First-principles data

MoReS2Te2 (P-6m2) by PBE+D3(BJ) → density of electronic states g(E) within roughly 0.2 eV on either side of the Fermi level 0.423 states/eV per atom
RuNiCu3 (#107) by PET-OMat-S (machine-learned potential) → E_form 0.17 eV per atom
AgIn (P-3m1) by AM05 → theoretical VBM–CBM gap 0.00 eV
Ag3SnP7 (#11), +1% equibiaxial strain in (001) by GGA-PBEsol → atomic volume 19.7 Å3/atom [lab value: unstrained Ag3SnP7 (P21/m): volume = 19.82 Å³/atom (diffraction)]
Ca2In2O5 (Ima2) by r²SCAN (remark: doubtful) → harmonic mean of the directional hole effective masses 0.869 m₀
NiAs-type CrTe (P63/mmc) by GGA-PBE (remark: not the ground state) → density 6.768 g cm⁻³, nearest-neighbor distance averaged over all atoms 2.810 Å, lattice parameter a 4.109 Å, unit cell dimension c 6.026 Å, ⟨d⟩ from the Cr site to its 8 NNs 2.861 Å [lab value: a = 3.97, c = 6.19 Å (295 K, X-ray diffraction)]
bismuth(III) telluride, isolated sheet by GGA-PBE → conduction band minimum below the vacuum level 4.52 eV
Sr2HfZrO6 (#123) by GGA-PBEsol → lattice parameter a 4.114 Å, unit cell dimension c 8.231 Å, density 6.447 g cm⁻³, nearest-neighbor distance averaged over all atoms 2.222 Å
Pb2ZrSnO6 (#87), under an applied pressure of 8 GPa by GGA-PBEsol → relative volume change -4.354 %
FePt3Si4 (#146) by LDA → theoretical VBM–CBM gap 0.00 eV
aluminum nitride (#187) by rev-vdW-DF2 → elastic constant C33 38.46 GPa, elastic constant C44 35.85 GPa, ν_VRH 0.294 [lab value: AlN (hexagonal, P63mc): Poisson's ratio = 0.25 (ceramic)]
Ga3AlN4 (Pm) by PBE+D3(BJ) → harmonic mean of the directional hole effective masses 0.541 m₀
TaW3Si8 (#139) by MACE-MPA-0 (machine-learned potential) → bulk modulus 288 GPa
IrCo4Al7 (#47), -1% equibiaxial strain in (001) by GGA-PBE → largest Co–ligand distance in the first coordination shell 2.714 Å, relative change in the (001) interplanar spacing 0.388 %
ordered Ta0.5Nb0.5P (#5) by PET-OMat-S (machine-learned potential) → atomic volume 16.0 Å3/atom
Ti4Al2CO (P-3m1) by GGA-PBE → electronic density of states at the Fermi level N(E_F) 0.412 states/eV per atom